Simulation summary

With rev-vdW-DF2, we obtain for trigonal CuAlSe2 (copper aluminium diselenide) [P3m1] an average volume per atom of 22.7 A^3/atom. Measurements on CuAlSe2 (I-42d) find a volume of 21.54 Å³/atom (diffraction). With r2SCAN, we obtain for tetragonal BCHf2 [I41/amd] an average volume per atom of 13.2 A^3/atom. Calculations on Na2LiRhH6 [Fm-3m] with vdW-DF3-opt1 yield an average volume per atom of 9.3 A^3/atom. With HSE06, we obtain for NaCu3SSe [P3m1] an average volume per atom of 23.0 A^3/atom. Calculations on monoclinic In3S5Sc2TeY [Cm] with r2SCAN yield an average volume per atom of 26.9 A^3/atom. Calculations on tetragonal BeCu2PbSe4 [I-42m] with PET-OMAD-S (machine-learned potential) yield an average volume per atom of 21.6 A^3/atom. Calculations on trigonal CsLuSe2 [P-3m1] with LDA yield an average volume per atom of 29.2 A^3/atom. With vdW-DF, we obtain for trigonal CGe5 [P3m1] an average volume per atom of 21.7 A^3/atom. With vdW-DF2, we obtain for trigonal Al2NP [P3m1] (at 7.5 GPa) an average volume per atom of 15.2 A^3/atom. Calculations on cubic ordered PbGe0.25Sn0.75 [P-43m] with HSE06 yield an average volume per atom of 36.7 A^3/atom. With BEEF-vdW, we obtain for cubic AgInLaMg [F-43m] an average volume per atom of 25.8 A^3/atom. Calculations on rhombohedral CdN2Zr [R-3m] with r2SCAN yield an average volume per atom of 12.9 A^3/atom. Calculations on tetragonal Al2MoTi [P4/mmm] with r2SCAN yield an average volume per atom of 15.4 A^3/atom. With PET-OMat-S (machine-learned potential), we obtain for monoclinic Ag2AuZn [C2/m] an average volume per atom of 17.0 A^3/atom. With PET-OMat-S (machine-learned potential), we obtain for Sc2S3 [C2/m] (-1.5% uniaxial strain along [010]) an average volume per atom of 21.4 A^3/atom. Calculations on SrS4 [P2/m] with PBEsol yield an average volume per atom of 23.4 A^3/atom. With HSE06, we obtain for monoclinic Ba2IPt [P21/m] an average volume per atom of 37.4 A^3/atom. Calculations on trigonal AlCo2Ga2 [P-3m1] with PBEsol yield an average volume per atom of 13.2 A^3/atom. Calculations on tetragonal CuMnZn6 [P4/mmm] (+2% biaxial strain in the (001) plane) with HSE06 yield an average volume per atom of 14.5 A^3/atom. With HSE06, we obtain for orthorhombic PdPtTa2 [Cmmm] (+1.5% biaxial strain in the (001) plane) an average volume per atom of 16.4 A^3/atom. Calculations on tetragonal AlPd3Pt4 [I4/mmm] with PBEsol yield an average volume per atom of 14.6 A^3/atom. With r²SCAN+D3(BJ), we obtain for tetragonal ZrGeO4 (zirconium germanate) [I41/amd] an average volume per atom of 11.7 A^3/atom. Measurements on ZrGeO4 (I41/a) find a volume of 10.41 Å³/atom (diffraction). With rev-vdW-DF2, we obtain for rhombohedral AlPdSr2 [R3m] an average volume per atom of 33.4 A^3/atom. Calculations on L10 FePt [P4/mmm] with PBEsol yield an average volume per atom of 13.4 A^3/atom. Experimentally, it has a volume of 13.80 Å³/atom (diffraction).